Simulation summary

We ran PBE0 on ZrS2 (space group R-3m) (-1% (0001) biaxial strain) and found that its calculated band gap is 2.2 eV. As measured, unstrained ZrS2 (P-3m1) has a band gap of 1.82 eV.

When La2GaSi2Ge (space group P-6m2) is calculated with GGA-PBEsol, the out-of-plane (c-axis) ρλ product is 17.95 10⁻¹⁶ Ω m².

We ran r2SCAN+D3(BJ) on Cd3Sc3As3SeS2 (space group Cm) and found that its conduction-band effective mass is 0.25 m_e.

When ScTiCu4SiAl (space group P4/mmm) is calculated with GGA-PBEsol, the K0 is 141 GPa.

We ran SevenNet-l3i5 (machine-learned potential) on Cs2SrMg2S4 (space group C2/m) and found that its ΔEf is -1.5 eV/atom.

When Mg3ZnTe4 (space group P-43m) is calculated with HSE, the calculated band gap is 2.8 eV.

When BSe (space group R-3m) (+1.6% (0001) biaxial strain) is calculated with r2SCAN+D4, the volume is 17 Å³ per atom.

We ran r²SCAN on tetragonal BaO2 ([001]–[110] shear strain: +3%) (remark: without LO-TO splitting) and found that its highest Γ-point phonon frequency is 911 cm-1. As measured, unstrained BaO2 (I4/mmm) has a highest zone-centre phonon of 843 cm⁻¹ (powder, Raman).

We ran r2SCAN+D3(BJ)-ATM+SOC on CsI2 (space group C2/m) and found that its volume is 53 Å³ per atom.

We ran PET-OMat-S (machine-learned potential) on Co4Ti3Al (space group Im-3m) and found that its polycrystalline P-wave velocity is 6.458 km s⁻¹, its isotropic aggregate VS is 3.566 km s⁻¹ and its θD^el is 504.7 K.

When Ga4B2As3Sb3 (space group P3m1) is calculated with r²SCAN, the ΔEf is 0.1 eV/atom.

When Ga2AlP2As (space group P3m1) is calculated with PET-MAD-S 1.6 (machine-learned potential), the ΔEf is -0.5 eV/atom.

We ran r²SCAN on Ca3Zn5O8 (space group P3m1) and found that its hole effective mass mh* harmonically averaged over directions is 1.331 m_e.

We ran PET-MAD-S 1.6 (machine-learned potential) on MgScIrPt (space group P4mm) (remark: without LO-TO splitting) and found that its highest Γ-point phonon frequency is 367 cm-1.

We ran HSE12s on NaLaHf2O6 (space group R3) and found that its conduction-band effective mass is 1.26 m_e.

When TlAg2InCl6 (space group R-3) is calculated with r²SCAN, the static relative permittivity is 9.

When CdAl4P4Se (space group R3m) is calculated with r²SCAN (remark: without LO-TO splitting), the highest Γ-point phonon frequency is 461 cm-1.

When BiAlSe3 (space group R3m) is calculated with rVV10, the K0 is 37 GPa.

We ran TPSS on Hf3TiIn (space group Imm2) (+3% uniaxial strain along [100], other dimensions held) and found that its average DOS within approximately ±0.2 eV of the Fermi level is 1.034 states/eV per atom.

When MnCoRuSn (space group Pmmm) is calculated with MACE-MPA-0 (machine-learned potential), the volume is 15 Å³ per atom.

When NaScS2 (space group R-3m) is calculated with r²SCAN, the ΔEf is -2.0 eV/atom.

We ran GGA-PBEsol on SrCdSbH (space group P3m1) and found that its volume is 23 Å³ per atom.

When Rb4HCl2Br (space group P2/m) is calculated with r²SCAN (remark: without LO-TO splitting), the highest Γ-point phonon frequency is 446 cm-1.

We ran GGA-PBEsol on Ta6O (space group C2/m) (under 5 GPa pressure) and found that its volume is 16 Å³ per atom.